DFT (PBEsol) predicts that TlCoCl3 [P6_3/mmc] (-2.4% equibiaxial strain in (10-10), other strain components zero) has a calculated band gap of 0.00 eV.
r2SCAN meta-GGA gives RuCu8 [I4/mmm] (at 6 GPa) (remark: without LO-TO splitting) a top optical phonon of 253 cm-1.
r2SCAN meta-GGA predicts that Rh2O3(II)-type In2O3 (+3% biaxial strain parallel to (001)) has a calculated band gap of 1.26 eV. Measurements on unstrained In2O3 (phase not stated) find an optical gap of 3.7 eV (direct).
r2SCAN meta-GGA predicts that Ti2ZnN [P63/mmc] has a resistivity from phonons at 300 K (in the basal plane) of 28.79 μΩ cm, a resistivity from phonons at 300 K (along c) of 63.85 μΩ cm, an electron-phonon coupling constant λ of 0.466 and an electrons' mean free path at 300 K of 5.249 nm.
r2SCAN+rVV10 predicts that WF5 [C2/c] (-1.2% biaxial strain parallel to (001)) has a lowest optical phonon at the zone centre (negative if imaginary) of 66.58 cm⁻¹.
DFT (PBEsol) gives HfNb3Ta4Ge4 [Amm2] a density of states within about 0.4 eV of the Fermi level of 0.508 states/eV per atom and a highest zone-centre vibration of the computed cell of 274.0 cm⁻¹.
r2SCAN+rVV10 gives HfSi [Pnma] (fixed TiSi cell) a density of states within about 0.2 eV of the Fermi level of 0.179 states/eV per atom.
r2SCAN+D4 predicts that Mg4ZnS2Se3 [Imm2] (+1.5% equibiaxial strain in (001), other strain components zero) has a calculated band gap of 3.12 eV.
DFT-LDA gives BaRhCoP2 [I-4m2] a volume of 17.8 Å³/atom.
r2SCAN meta-GGA predicts that NiCo2Si2 [P3m1] has a phonon-limited resistivity at 300 K of 16.6 μΩ cm.
PET-OMat-S (machine-learned potential) predicts that Sc2RuAg2 [I4/mmm] has a volume of 18.1 Å³/atom.
r2SCAN meta-GGA gives Ba2GeSiN4 [I-4] a hole mass (harmonic mean over directions) of 1.030 m_e.
Tersoff (force field) predicts that Si3C [Pmn21] (-0.5% biaxial strain in the (100) plane) has an energy relative to the unstrained cell of 0.753 meV/atom and a mean in-plane stress, positive in tension of -1.691 GPa.
DFT (PBEsol) gives MnRh2Ga [Fm-3m] (+0.75% uniaxial deformation along [001]) a net moment of 1.02 μB/atom.
MACE-MPA-0 (machine-learned potential) predicts that Ta2Nb2AsN3 [Pmm2] (+1.6% equibiaxial strain in (001), other strain components zero) (remark: doubtful: it relaxed to a cell whose proportions differ from the given one's by over 8%) has an energy relative to the unstrained cell of 10.79 meV/atom and a mean in-plane stress, positive in tension of 8.070 GPa.
MS-B86bl gives BiNbO4 [I4_1/a] an energy of formation of -1.98 eV/atom.
r2SCAN meta-GGA predicts that Fr2Li2Hg2TeSe3 [C2] (remark: doubtful) has a static permittivity of 13.5.
r2SCAN+D3(BJ) predicts that ordered GeS0.5Te1.5 [Cm] (+1.6% biaxial strain parallel to (001)) (remark: doubtful: a label or description may not fit the structure that was computed) has a lowest optical phonon at the zone centre (negative if imaginary) of 46.25 cm⁻¹.
HSE06 hybrid DFT gives ordered In0.75Al0.25N [P-43m] (+1% biaxial strain parallel to (001)) a calculated band gap of 1.48 eV.
DFT (PBEsol) predicts that Al4GeSnO10 [Amm2] (remark: without LO-TO splitting) has a top optical phonon of 871 cm-1.
HISS+SOC predicts that NbP2 [C2/m] has a calculated band gap of 0.00 eV.
SCAN0 gives wurtzite InAs [P63mc] a volume of 27.6 Å³/atom. Experimentally, InAs (F-43m) has a volume of 27.79 Å³/atom (diffraction).
r2SCAN+rVV10 predicts that Sc2Co3Ga [R-3m] (-0.5% uniaxial deformation along [1-100]) has a calculated band gap of 0.00 eV.
DFT-LDA gives HgMg4SSe4 [R3m] a calculated band gap of 0.69 eV.